Calculated properties

SnF2 (P41212), (001) surface, 6.3 Å film; SevenNet-0 (machine-learned potential); specific surface energy 0.30 J/m^2
GaAl2As3 (Imm2), (100) surface, 8.1 Å film; PET-OMAD-S (machine-learned potential); specific surface energy 0.73 J/m^2
ordered YSc1.5In0.5N3 (Pm); r2SCAN meta-GGA; V/N 14.9 Å³/atom
Zn3Hg3Se3Te2S (P31m), neutral native Hg interstitial (Hg_i), vs. pure elements, 36 atoms/cell; PBEsol+D3 (remark: doubtful: it includes the strain energy of another functional's geometry); E_f 1.27 eV
TiTaC2 (P4/mmm), (110) surface, 6.6 Å film; r2SCAN meta-GGA; work function φ 3.65 eV
Nb2CN (P4/mmm), (110) slab, 8.8 Å slab; DFT-LDA; average DOS within approximately ±0.2 eV of the Fermi level 0.510 states/eV per atom
zinc-blende ZnO, (110) slab, 4.9 Å slab; HSE06@PBE; electron affinity (EA) 4.28 eV; vs measured: ZnO (P63mc): electron affinity = 4.2 eV (approximate)
B3N2P (P3m1), (11-20) slab, 4.1 Å slab; DFT (PBEsol); mean nearest-neighbour (NN) spacing 1.564 Å; vertical distance between the film's topmost and bottommost nuclei 3.674 Å; shortest interatomic distance d_min 1.447 Å
ordered W0.5Mo0.5GeSi (C2/m); DFT (PBE); heat of formation -0.20 eV atom⁻¹
Heusler Co2MnSi (Fm-3m); DFT (PBEsol); a-axis lattice constant 5.560 Å; density ρ 7.762 g/cc; mean nearest-neighbour (NN) spacing 2.408 Å; shortest interatomic distance d_min 2.408 Å; vs measured: a = 5.64 Å (L2_1 Heusler, powder X-ray diffraction)
TlBiTe2 (thallium bismuth telluride), film, in (11-20) orientation,, ca. 11 Å thick, outermost bismuth exchanged for scandium; DFT (PBEsol); VBM depth below vacuum 4.60 eV
tetragonal hafnium oxide, (100) slab, 5.4 Å slab; revPBE; electron affinity (EA) 1.90 eV; vs measured: HfO2 (phase not stated): electron affinity = 2.5 eV
ZnCdNCl (R3m), (11-20) slab, 3.5 Å slab; DFT (PBEsol); electron affinity (EA) 4.03 eV
K2NiF4-type rubidium tetrachlorocadmate; DFT (PBE); heat of formation -1.68 eV atom⁻¹
Rh2Bi (Fm-3m), Al substituting for Bi, 1/8 substitution; r2SCAN meta-GGA; average DOS within approximately ±0.4 eV of the Fermi level 0.614 states/eV per atom
ordered MoS0.25Se1.75 (Pm), neutral native Mo interstitial (Mo_i), cell size N_atoms = 24; PBE+D3(BJ); maximum change in position of a host atom 0.994 Å
ordered Hf0.5Ti0.5CoSb (R3m), (11-20) slab, 8.4 Å slab; HSE06 hybrid DFT; VBM depth below vacuum 4.49 eV
Cd2SnO4 (cadmium stannate) (Pbam), neutral Cd monovacancy (V_Cd), vs. pure elements, 28 atoms/cell; vdW-DF-cx (remark: doubtful: it includes the strain energy of another functional's geometry); E_f 5.06 eV
ordered Zr0.2Ti0.8N (R-3m), neutral native N interstitial (N_i), cell size N_atoms = 40; DFT (PBEsol); average DOS within approximately ±0.4 eV of the Fermi level 0.369 states/eV per atom
ordered WSe1.5S0.5 (Cm), atomically thin sheet, 2 layers thick; DFT-LDA (remark: doubtful); electron affinity (EA) 4.38 eV
Ru, (0001) film, about 9 Å thick, with Pt for the outermost Ru; r2SCAN meta-GGA; average DOS within approximately ±0.2 eV of the Fermi level 0.938 states/eV per atom
monoclinic sodium hydroxide (P21/m), (010) slab, 5.1 Å slab; r2SCAN meta-GGA; VBM depth below vacuum 4.45 eV
ordered W0.5Mo0.5Se2 (P-6m2), neutral interstitial Li atom (Li_i), cell size N_atoms = 24; HSEsol (remark: doubtful); net magnetic moment of the simulation cell (spin only) 1 Bohr magnetons
ZrTiVN3 (zirconium titanium vanadium nitride) (P3m1); rSCAN; average DOS within approximately ±0.4 eV of the Fermi level 0.517 states/eV per atom
wurtzite boron nitride, neutral N monovacancy (V_N), cell size N_atoms = 48; DFT (PBEsol); net magnetic moment of the simulation cell (spin only) 1 Bohr magnetons; largest on-site spin moment 0.339 Bohr magnetons
CdMnTe2 (cadmium manganese telluride) (P-3m1), (10-10) slab, 14.7 Å slab; DFT (PBE) (remark: not the ground state); magnetization M 1.22 μ_B/atom
InCl (indium(I) chloride) (P21/m); DFT-LDA; theoretical E_g 1.16 eV
PbMgCSe (R3m); vdW-DF-C09; theoretical E_g 0.00 eV
ordered Zn2Sn0.5Si0.5O4 (F-43m); DFT (PBEsol); theoretical largest energy gap near the Fermi level 1.135 eV; theoretical electronic gap between occupied and empty levels 1.135 eV
BAlN2 (P3m1), (11-20) surface, 5.7 Å film; MS2; VBM depth below vacuum 5.13 eV
ordered Sc0.8In0.2N (I4/m); DFT-LDA; electron effective mass 0.57 m₀
CuI (copper(I) iodide) (P3m1), atomically thin sheet, 4 layers thick; DFT-LDA (remark: doubtful); electron affinity (EA) 3.50 eV; vs measured: CuI (F-43m): electron affinity = 3 eV